DFT results

Crystal, Symmetry, System, Functional, Remark, Result, measured
Mn2CoNi5, Pmmm, -, SCAN, -, density of states within about 0.2 eV of the Fermi level 0.472 states/eV per atom; spin polarisation near the Fermi level -25.00 %; largest spin moment on one atom 3.536 μB, -
ScSbSe2Te, -, "2D sheet, ε_biax = +2% in plane", TPSS, doubtful, ionization potential 5.0 eV, -
nitratine (NaNO3), R-3c, -1.2% biaxial strain in the (0001) plane, PBEsol, without LO-TO splitting, highest zone-center phonon frequency 1414 cm⁻¹, "NaNO3 (R-3c): highest zone-centre phonon = 1384 cm⁻¹ (powder, film, micro-Raman)"
ordered As2Se1.5S1.5, -, "2D sheet, uniaxial ε = +4% along the shortest lattice translation", PBE, -, calculated band gap 1.8 eV, -